Calculated properties

ZrRu2Si in Fm-3m by HSE06 => calculated Eg 0.9 eV
Ir2SnSrO6 in C2/m, (001) surface plane by r2SCAN => γ_surf 0.8 J/m2
TbBeGeH in P4/nmm by r2SCAN => electrical resistivity due to phonon scattering at 300 K in the direction of highest conductivity, calculated with r²SCAN 48.87 μΩ cm, resistivity ratio of the least conductive to the most conductive direction at the r2SCAN level 1.26, r2SCAN electron-phonon resistivity at 77 K in the Ziman approximation 8.93 μΩ cm, temperature coefficient of resistivity (TCR) due to electron-phonon scattering at 300 K 0.398 % per K, Drude relaxation time at 300 K (r2SCAN) 17.1 fs, intraband plasma energy at the r2SCAN level 2.25 eV
YOF in P4/n by HSE06 => calculated min. direct gap 6.80 eV; vs measured: YOF (R-3m): band gap = 7.2 eV (powder)
V2ScAgTe4 in P2_1/m, temperature: 300, mass of: Sc, mass: 175.0 by Boltzmann equation in r2SCAN, with Sc's mass set to 175 => average phonon linewidth-to-frequency ratio at 300 K from the r2SCAN Boltzmann transport equation with the mass of one element modified 5.18 %, wave-like tunneling fraction of the lattice thermal conductivity at 300 K from the Boltzmann transport equation in r2SCAN with the mass of one element altered 22.13 %, Γ_4ph/Γ_total of heat-carrying phonons at 300 K (r2SCAN, BTE, mass of one element changed) 14.8 %, κ-weighted median phonon MFP at 300 K with mass substitution on one element (Boltzmann transport, r2SCAN meta-GGA) 19.8 nm
CuAlS2 in P-42c by a model fitted to full electron-phonon transport (PBEsol, on bands fitted to HSE06's) => n-type PF_max (averaged over directions, model fitted to full electron-phonon matrix elements) 8.5 μW/(cm K²)
Ti2PoO6 in C2 by r2SCANh => ΔEf -2.6 eV/atom
TiHgO3 in R3c by r2SCAN => calculated Eg 1.9 eV
Ag2Mg2Fe(PO4)3 in C2/c, temperature: 300 by Boltzmann equation in r2SCAN+U => mode-averaged phonon linewidth normalized by frequency at 300 K in r2SCAN with a Hubbard U correction 2.8 %, wave-like tunneling fraction of the lattice thermal conductivity at 300 K from the Boltzmann transport equation with r2SCAN+U 32.13 %
InN in Pbam, (100) surface plane by r2SCAN => γ_surf 1.2 J/m2
Al2O3 in Pnnm by r2SCAN => bulk modulus B 198 GPa; vs measured: Al2O3 (R-3c): bulk modulus = 253.5 GPa (295 K, Voigt-Reuss-Hill average of measured elastic constants)
ZnBeO2 in I-42d, temperature: 300, grain: 20, mass of: Zn, mass: 24.3 by Boltzmann equation in r2SCAN, with Zn's mass set to 24.3 => wave-like tunneling fraction of the lattice thermal conductivity at 300 K from the Boltzmann transport equation in r2SCAN with the mass of one element altered 0.86 %, Γ_4ph/Γ_total of heat-carrying phonons at 300 K (r2SCAN, BTE, mass of one element changed) 4.1 %, κ-weighted median phonon MFP at 300 K with mass substitution on one element (Boltzmann transport, r2SCAN meta-GGA) 93.7 nm, a-axis lattice thermal conductivity κ_lat at 300 K with mass substitution on one element (r2SCAN, phonon BTE) 43.42 W m⁻¹ K⁻¹, b-axis lattice thermal conductivity at 300 K (BTE, r2SCAN) with the atomic mass of one element changed 43.42 W m⁻¹ K⁻¹, κph ∥ c (300 K, phonon BTE, DFT-r2SCAN, modified mass for one element) 38.77 W m⁻¹ K⁻¹
Ag3NSeO3 in R3c by HSE06 => calculated min. direct gap 2.23 eV, mass per unit volume 6.14 g cm⁻³, decomposition energy (negative if stable) 334 meV atom⁻¹
CoSc2 in I4/mcm, double counting: fixed, bands: r2scan, kelvin: 600 by r2SCAN+DMFT at 600 K with a fixed double counting => relative change in resistivity for a tenfold reduction in the assumed scattering rate 88 %
Be6Co in R-3 by r2SCAN => shear modulus 101 GPa, E 243 GPa
Ta2CaO6 in P-3, (10-11) surface plane by r2SCAN => γ_surf 0.8 J/m2